Simulation summary

* B2 TlTb: DFT (r2SCAN) volume 27 Å³ per atom; vs experimental value: volume 26.58 Å³/atom (diffraction)
* BiZn2Pd8 in C2/m, #12: DFT (r2SCAN) volume 15 Å³ per atom
* CoMn4Ta5 in P4/mmm, #123: DFT (r2SCAN) volume 14 Å³ per atom
* CuRbCsF4 in Cmcm, #63: r2SCAN+U volume 18 Å³ per atom
* PdRb2I2Cl2 in Pmm2, #25: r2SCAN+rVV10 volume 37 Å³ per atom
* TaFeCoIn in F-43m: DFT (r2SCAN) volume 15 Å³ per atom
* BaSr2Ga2Si2 in Immm: DFT (r2SCAN) volume 28 Å³ per atom
* Pd8Cr2Si in Immm, #71: DFT (r2SCAN) volume 15 Å³ per atom
* Ni4MnMg in F-43m, #216: DFT (r2SCAN) volume 12 Å³ per atom
* AcCeRb2Se4 in P2/m, #10: r2SCAN+rVV10 volume 34 Å³ per atom
* Sr2Cr(CO3)F5 in P21/c: r2SCAN+U volume 13 Å³ per atom
* Ba2MgIr4Si4 in Cmcm: DFT (r2SCAN) volume 20 Å³ per atom
* Hg2AgPO4 in Pbam, #55: DFT (r2SCAN) volume 16 Å³ per atom; vs experimental value: volume 15.33 Å³/atom (diffraction)
* YK2Cs3F9 in P-3m1, #164: DFT (r2SCAN) volume 22 Å³ per atom
* CuIrLa2Ge4 in Amm2, #38: DFT (r2SCAN) volume 21 Å³ per atom
* La2Pt3CuGe4 in P-4m2: DFT (r2SCAN) volume 19 Å³ per atom